First-principles data

Ni3CoSi8 (No. 47); DFT-PBEsol; volume per atom 12.8 A^3/atom
SnZnO2 (No. 99); rev-vdW-DF2; volume per atom 17.3 A^3/atom
magnesium chromate (No. 141); RPBE; volume per atom 12.2 A^3/atom; vs measured: MgCrO4 (Cmcm): volume = 11.78 Å³/atom (diffraction)
SiGe (P1), at 10 GPa; GFN1-xTB (tight binding); volume per atom 18.9 A^3/atom
LiInO (No. 123), P = 2.5 GPa; PET-MAD-S 1.6 (machine-learned potential); volume per atom 12.8 A^3/atom
In3B5As8 (Pm); DFT-PBEsol; volume per atom 17.5 A^3/atom
ordered Hf0.8Ti0.2Si (No. 71); PET-OMat-S (machine-learned potential); volume per atom 18.7 A^3/atom
Bi8Te9 (R-3m); rVV10; volume per atom 36.3 A^3/atom; vs measured: volume = 34.02 Å³/atom (diffraction)
Cu2NiCo3 (No. 8), +1% strain applied along the [010] axis; MACE-MPA-0 (machine-learned potential); volume per atom 11.3 A^3/atom
Zr5CN4 (C2/m), +3% biaxial strain in the (001) plane; MACE-MPA-0 (machine-learned potential); volume per atom 12.9 A^3/atom
PbHfBa2O6 (No. 123); vdW-DF-cx; volume per atom 15.2 A^3/atom
MnCoB2 (Pmn21), +0.8% uniaxial strain along [100]; DFT-PBE; volume per atom 8.1 A^3/atom
α-Sn (Fd-3m); DFT-r2SCAN; volume per atom 35.4 A^3/atom; vs measured: volume = 34.19 Å³/atom (diffraction)
ZrMg (No. 166); DFT (LDA); volume per atom 21.0 A^3/atom
V3NiCu2O8 (No. 12); PBE+U; volume per atom 10.9 A^3/atom
SnSiO4 (P321); MACE-MPA-0 (machine-learned potential); volume per atom 19.9 A^3/atom